DFT results

Compound; Space group; System; Functional; Remark; Result; expt.
tetragonal CuSn2ZnO4 (copper tin zinc oxide); P4mm; P = 1 GPa; r2SCAN+D3(BJ); -; volume 14 Å³ per atom; -
Pb2CoSe2Te; P3m1; -; PBE; doubtful: it includes the strain energy of another functional's geometry; formation energy -0.2 eV per atom; -
Sr3Zr3Sn2C2; P-4m2; -; PET-MAD-S 1.6 (machine-learned potential); without LO-TO splitting; highest zone-center phonon 618 cm⁻¹; -
tetragonal CaCu2S2 (calcium copper sulfide); I4/mmm; -; r²SCAN; -; "elastic constant C11 160.4 GPa; elastic constant C12 31.19 GPa; elastic constant C13 50.76 GPa; elastic constant C33 153.6 GPa; elastic constant C44 -0.87 GPa"; -
monoclinic LiScZr2O6 (lithium scandium zirconium oxide); C2/m; -; PBEsol; -; formation energy -3.2 eV per atom; -
trigonal TiMoCN; P3m1; -3.6% (10-10) biaxial strain, out-of-plane dimension fixed; PET-OMAD-S (machine-learned potential); -; "energy relative to the unstrained cell 64.87 meV/atom; mean in-plane stress, positive in tension -31.47 GPa"; -
rhombohedral zinc metagermanate; R3m; keeping the ZnSiO3 lattice; PBE+D3(BJ); -; theoretical band gap 0.0 eV; -
orthorhombic zirconium titanate; Cmmm; -; r2SCANh; -; theoretical smallest direct gap 3.518 eV; ZrTiO4 (alloy, Pbcn): band gap = 3.65 eV (diffuse reflectance at room temperature)
cubic Laves phase LuAl2; -; -; PBE; -; "density 6.512 g/cm³; mean distance to the nearest neighbour 2.901 Å; lattice constant a 7.758 Å; mean distance from the Lu site to its 16 nearest neighbours 3.252 Å"; density = 6.552 g/cm³ (X-ray density), a = 7.744 Å (powder XRD)
monoclinic SnSi6Ge7; C2; +1% (100) biaxial strain, out-of-plane dimension fixed; HSE06@PBE; -; theoretical band gap 1.0 eV; -
monoclinic InAlGaN3 (indium aluminum gallium nitride); Cm; -; PBE; -; volume 13 Å³ per atom; -
TiNi; P-6m2; -; PBE; -; volume 14 Å³ per atom; TiNi (P21/m): volume = 13.68 Å³/atom (diffraction)